Simulation summary

r²SCAN run on InAlB₂P₄ (space group #121) finished: calculated band gap = 0.88 eV
HSE06+D3 run on C4H8N2O3 (space group P21), at 2 GPa finished: calculated band gap = 6.00 eV [lab value: C4H8N2O3 (P21) at ambient pressure: optical gap 4.95 eV (powder, 300 K, optical absorption onset)]
DFT-LDA run on Ti₆MoWFe₄ (space group #139) finished: calculated band gap = 0.00 eV
GGA-PBEsol run on FePdCu₂ (space group #119), 120° spiral magnetic order finished: calculated band gap = 0.00 eV